Au₂Ir₃ (#166); r²SCAN; enthalpy of formation 0.3 eV/atom
Ga4Te (I4/m); r²SCAN+rVV10; enthalpy of formation 0.2 eV/atom
lautite (CuAsS) (Pnma); r²SCAN; enthalpy of formation -0.2 eV/atom [experiment: formation enthalpy = -64.3 kJ/mol (at 298 K, by electromotive force measurements)]
Mg₂Ge₃O₈ (#186); r²SCAN; enthalpy of formation -2.2 eV/atom
GaBe₂Ti₂ (#65); r²SCAN; enthalpy of formation -0.4 eV/atom
GaInAsP (#160); HSE; enthalpy of formation -0.4 eV/atom
NaNiB3O7 (Cmme); r²SCAN+U; enthalpy of formation -2.1 eV/atom
Nb₄SiTe₄ (#55); r²SCAN+rVV10; enthalpy of formation -0.7 eV/atom
Hf₃CeO₈ (#2); r²SCAN+rVV10; enthalpy of formation -3.8 eV/atom
La3ZrPd12 (Im-3m); r²SCAN; enthalpy of formation -0.8 eV/atom
Al₂Fe₃Si₃O₁₂ (#230); r²SCAN+U; enthalpy of formation -2.7 eV/atom [experiment: formation enthalpy = -5265.5 kJ/mol, or -2.7287 eV/atom (almandine, 298.15 K)]
InAsSe (P-1); r²SCAN+rVV10; enthalpy of formation -0.4 eV/atom
GeAsSe (#52); r²SCAN+rVV10; enthalpy of formation -0.2 eV/atom
Ga₂Cu₃Ca (#191); r²SCAN; enthalpy of formation -0.3 eV/atom
ternary skutterudite Ge₃Ir₂S₃ (#148); r²SCAN+rVV10; enthalpy of formation -0.6 eV/atom
Tm₂EuO₄ (#62); r²SCAN; enthalpy of formation -3.7 eV/atom